We ran DFT-LDA on HT-clinoenstatite MgSiO<sub>3</sub> and found that its computed band gap is 4.55 eV. Experiment gives MgSiO3 (enstatite, Pbca) a band gap of 8.8 eV (300 K, normal-incidence specular reflectance).

We ran HSE06@PBE on ordered GaP<sub>0.125</sub>As<sub>0.875</sub> (space group Cm, no. 8) and found that its computed band gap is 1.03 eV.

When BiCuSeO (space group P4/nmm) is calculated with r2SCAN meta-GGA, the computed band gap is 0.53 eV. In the lab, BiCuSeO (P4/nmm) shows a band gap of 0.8 eV (ZrCuSiAs type).

When α-LiGaO2 (space group R-3m) is calculated with HSE06@PBE, the computed band gap is 5.73 eV. Experiment gives LiGaO2 (Pna21) a band gap of 5.2 eV.

When the (001) facet of ZrGeO<sub>4</sub> (space group I4<sub>1</sub>/a, no. 88) (7.9 Å film) is calculated with HSE06@PBE, the computed band gap is 5.77 eV.

When SnGeSeTe (space group R3m, no. 160) is calculated with DFT-LDA, the computed band gap is 0.28 eV.

We ran r2SCAN meta-GGA on the (100) facet of NiPdGeSi (space group Pmn2<sub>1</sub>, no. 31) (6.9 Å film) and found that its computed band gap is 0.00 eV.

We ran DFT-LDA on the (101) facet of intermetallic Mg<sub>2</sub>Ni (space group I4/mcm, no. 140) (9.9 Å film) and found that its computed band gap is 0.00 eV.

We ran r2SCAN meta-GGA on the (111) surface of Ru3Sb (space group Pm-3m) (9.0 Å film) and found that its computed band gap is 0.00 eV.

When the (10-10) surface of Sn3SeTe2 (space group P-3m1) (3.8 Å film) is calculated with HSE06 hybrid DFT, the computed band gap is 0.00 eV.

We ran DFT-LDA on an atomically thin sheet of Ge2SbAlS5 (space group P3m1) (2 ML) and found that its computed band gap is 0.00 eV.

We ran HSE06@PBE on the (110) facet of c-BN (6.4 Å film) and found that its computed band gap is 3.74 eV. In the lab, bulk BN (cubic, F-43m) shows a band gap of 6.0 eV (uncertainty 0.5 eV, X-ray emission spectra).

We ran HSE06 hybrid DFT on the (11-20) facet of ordered AlAs<sub>0.5</sub>Sb<sub>0.5</sub> (space group R3m, no. 160) (10.6 Å film) and found that its computed band gap is 1.15 eV.

We ran optB88-vdW on the (010) facet of bismuth indium sulfide BiInS<sub>3</sub> (space group P2<sub>1</sub>/m, no. 11) (5.8 Å film) and found that its computed band gap is 1.12 eV. In the lab, BiInS3 (Pnma) shows a band gap of 1.3 eV (film, 500 nm, optical absorption).

When the (11-20) facet of Al<sub>3</sub>PAs<sub>2</sub> (space group P3m1, no. 156) (6.0 Å film) is calculated with DFT (PBE), the computed band gap is 0.36 eV.

When the vanadium cobalt silicide VCoSi (space group F-43m, no. 216) is calculated with mBJ, the computed band gap is 0.80 eV.